First-principles data

hexagonal SrNiO3 (P63/mmc), at 3 GPa / revM06 / calculated E_g^dir: 5.128 eV / median of the optical transition energies: 7.780 eV
potassium aluminum hydride (K2AlH5) (P4/mmm) / DSH / calculated E_g^dir: 5.293 eV
barium bismuth oxide (Ba2Bi2O5) (Ima2), -1.5% biaxial strain in the (001) plane / DFT-HSE06 / calculated E_g^dir: 2.478 eV / strain energy: 4.000 meV atom⁻¹ / average in-plane stress (tensile positive): -2.042 GPa
intermetallic Zr2Pd2InBi (I-42d) / DFT-HSE06 / calculated E_g^dir: 0.589 eV
gallium aluminum antimonide (Ga2Al5Sb7) (R3m), -1% biaxial strain in the (0001) plane / vdW-DF2 / calculated E_g^dir: 0.510 eV
InVO4 (I41/a), +1.5% shear strain between [100] and [001] / B1WC / calculated E_g^dir: 3.194 eV
BiAs3Se6 (P21/m), +0.75% biaxial strain in the (001) plane / evGW0@r²SCAN / calculated E_g^dir: 1.166 eV
gallium hydride (Ga5H9) (I4mm), at 0.5 GPa / TASK / calculated E_g^dir: 3.341 eV
ordered Ge0.375Si0.625 (Fmm2) / DFT-PBEsol / calculated E_g^dir: 0.535 eV
W3S2Se2Te2 (P3m1), at 1.5 GPa / CAM-B3LYP (remark: doubtful: the step to a band edge, which was taken from another method's bands, may not hold here) / calculated E_g^dir: 4.599 eV
lead zirconium oxide (PbZrO3) (Amm2), +0.75% uniaxial strain along [001] / r²SCAN+SOC / calculated E_g^dir: 3.136 eV
C14H14N4O6 (P-1), at 6 GPa / r²SCAN+D3(BJ) / calculated E_g^dir: 2.375 eV
SbIn3Te6 (P21/m) / HSEsol / calculated E_g^dir: 1.024 eV
strontium zinc telluride (SrZn5Te6) (C2/m) / DFT-HSE06 / calculated E_g^dir: 1.221 eV
ordered inverse spinel Mg2TiO4 / DFT-HSE06 / calculated E_g^dir: 5.180 eV
potassium lithium phosphide (K2LiP) (Cmcm) / DFT-r2SCAN / calculated E_g^dir: 1.606 eV
ZrTiO4 (P-421m), +2% uniaxial strain along [001] / GW (G₀W₀@r²SCAN) / calculated E_g^dir: 3.929 eV; vs measured: unstrained ZrTiO4 (alloy, Pbcn): band gap 3.65 eV (diffuse reflectance at room temperature)
YBO2Se (Cmc21), +2.4% uniaxial strain along [010], other dimensions held / WC / calculated E_g^dir: 2.728 eV
Be2HgSSe2 (Cmc21) / SCAN0 / calculated E_g^dir: 3.779 eV
AgInOS (P21/c) / HSE03 / calculated E_g^dir: 0.986 eV / median of the optical transition energies: 5.416 eV
scandium indium nitride (Sc5In2N7) (C2/m), C2/m order with 38% unlike pairs / HSEsol / calculated E_g^dir: 2.202 eV
gamma-GaSe (R3m), +2.4% uniaxial strain along [1-100] / DFT (LDA) / calculated E_g^dir: 0.465 eV; vs measured: unstrained GaSe (R3m): band gap 2.0 eV
copper zinc gallium selenide (CuZnGaSe3) (Cm) / DFT-HSE06 / calculated E_g^dir: 0.450 eV
Sr2BiSbO2Te3 (Cm) / HSE12s / calculated E_g^dir: 1.284 eV
B3P2As (Pmm2), at 16 GPa / GFN1-xTB (tight binding) / calculated E_g^dir: 1.654 eV
Li2HPS4 (P1), -2% uniaxial strain along [100] / r²SCANh / calculated E_g^dir: 3.675 eV
copper cadmium oxide (Cu2CdO4) (I41/a) / DFT-r2SCAN / calculated E_g^dir: 0.531 eV
Rh4Sb4SeS3 (R3), -1.5% biaxial strain in the (0001) plane / DFT-HSE06 / calculated E_g^dir: 1.717 eV / m_h* (harmonic average over directions): 0.329 mₑ / strain energy: 7.581 meV atom⁻¹ / average in-plane stress (tensile positive): -4.285 GPa
BiOF (R-3m) / HSE06+D3 / calculated E_g^dir: 4.502 eV; vs measured: BiOF (P4/nmm): band gap 3.6 eV (approximate value)
NaH6PO6 (P212121), at 2.5 GPa / DFT-HSE06 / calculated E_g^dir: 7.581 eV
Ag3NO3Se (R3c), +1.5% uniaxial strain along [1-100], other dimensions held / DFT-r2SCAN / calculated E_g^dir: 1.010 eV
Sc2C3N6 (R-3c), at 5 GPa / DFT-HSE06 / calculated E_g^dir: 4.755 eV